DFT results

- Ba3HfSnO7 [I4mm, No. 107]: MACE-MPA-0 (machine-learned potential) (remark: without LO-TO splitting) ω_max(Γ) 625 1/cm
- MgHfO3 (magnesium hafnate) [Pm-3m, No. 221]: PBE computed minimum direct band gap 1.144 eV
- Fe3PtNi2 [C2/m]: PBE volume per atom 12.2 Å^3/atom
- ordered CoSi0.25Ge0.75 [R3, No. 146], biaxial ε∥ = +2%, (0001) plane: PBEsol strain energy 10.53 meV per atom, average in-plane stress (σxx + σyy)/2 (tensile > 0) 7.064 GPa
- CdGeAs2 (cadmium germanium diarsenide) [Cm, No. 8]: r²SCAN DOS within ~0.4 eV of EF 0.253 states/eV per atom
- B2 ZrCu, biaxial ε∥ = +0.75%, (001) plane: LDA volume per atom 16.4 Å^3/atom
- AgIn2 [R3m, No. 160], +1.5% axial strain along [11-20] at fixed cross-section: PET-MAD-S 1.6 (machine-learned potential) strain energy 0.774 meV per atom, longitudinal stress in uniaxial tension (+) or compression (−) 0.711 GPa
- MoTe4Br [P-1, No. 2], under 1 GPa: PBE0@PBE computed minimum direct band gap 1.794 eV
- LiFe6Ga4 [R-3m], -4.5% biaxial strain in the (0001) plane: r²SCAN DOS within ~0.4 eV of EF 0.454 states/eV per atom, spin polarization around the Fermi energy -30.09 %, largest local magnetic moment (spin contribution) 2.233 μ_B
- PdAu2In [P3m1, No. 156], under 8 GPa: PBE DOS within ~0.2 eV of EF 0.387 states/eV per atom, Fermi velocity averaged over the Fermi surface 7.314 10⁵ m/s
- Hf2NbTiO8 [P-42m, No. 111], -0.8% uniaxial strain parallel to [001]: PBE net magnetization 0.08 μB per atom
- Hf2N2S [P63/mmc]: PBEsol computed band gap 0.81 eV
- Ru2FeV [Fm-3m, No. 225]: revPBE (remark: doubtful: it includes the strain energy of another functional's geometry) ΔHf -0.10 eV atom⁻¹
- InGa2Al3As6 [Pm], +3% shear strain between [010] and [001]: PBEsol computed minimum direct band gap 0.686 eV
- ordered Ba0.5Sr0.5HfO3 [P4/mmm, No. 123], biaxial ε∥ = -1%, (001) plane: PBE average in-plane stress (σxx + σyy)/2 (tensile > 0) -3.926 GPa
- HfSnSi2O8 [I-4m2, No. 119]: PBE directionally averaged hole effective mass (harmonic mean) 2.398 m_e
- Sc2RuFeO6 [R3, No. 146]: PBEsol volume per atom 10.8 Å^3/atom
- Nb3VSe4Te4 [P3m1, No. 156], biaxial ε∥ = +3%, (10-10) plane: PBE+D3(BJ) net magnetization 0.07 μB per atom
- Mo [Im-3m]: PBE volume per atom 15.8 Å^3/atom [lab value: volume 15.58 Å³/atom (diffraction)]
- ordered InTa0.5Nb0.5P2Br2, two-dimensional (2D) nanosheet: r²SCAN (remark: doubtful) ionization potential (IP) 6.11 eV
- pyrochlore Ir2Pb2O7, biaxial ε∥ = +1%, (111) plane: PBEsol volume per atom 12.5 Å^3/atom
- Nb2CrCo9 [P63mc, No. 186]: PBE lattice parameter along the a axis 4.691 Å, length of lattice vector c 15.35 Å
- Bi2RuFeO6 [R3, No. 146]: PET-OMat-S (machine-learned potential) (remark: not the ground state; without LO-TO splitting) ω_max(Γ) 609 1/cm
- NaCl-type yttrium monosulphide: PBEsol DOS within ~0.2 eV of EF 0.437 states/eV per atom, Fermi velocity averaged over the Fermi surface 9.024 10⁵ m/s, Tm 2553 K [lab value: melting point 2040 °C]
- rock salt tungsten monocarbide, biaxial ε∥ = -1.5%, (110) plane: PBEsol density 16.13 g cm⁻³, nearest-neighbor distance averaged over all atoms 2.140 Å, minimum first-shell distance around W 2.140 Å, maximum distance from W to its first-shell neighbors 2.171 Å, (110) out-of-plane strain 1.345 % [lab value: unstrained WC (P-6m2): density 15.6 g/cm³ (ceramic, hot-pressed)]
- Hf9Re4Fe [P63/mmc, No. 194]: PBE lattice parameter along the a axis 8.553 Å, length of lattice vector c 8.474 Å
- HfSn2SiO8 [Pmmm, No. 47], +2% (001) biaxial strain, out-of-plane dimension fixed: PBE directionally averaged hole effective mass (harmonic mean) 2.179 m_e
- ordered Ba0.5Ca0.5TiO3 [Amm2, No. 38]: TPSS effective mass of electrons 0.65 m_e
- ordered Zr0.5Ti0.5O2 [I-4m2, No. 119], biaxial ε∥ = -1%, (001) plane: rigid-ion Morse (force field) volume per atom 12.8 Å^3/atom
- AlB5N6 [Amm2], at 1 GPa: r2SCAN+rVV10 computed band gap 3.57 eV
- VPtS2Se2 [C2/m]: LDA volume per atom 18.5 Å^3/atom
- Nb4VS8 [P63/mmc, No. 194]: HSEsol computed band gap 0.00 eV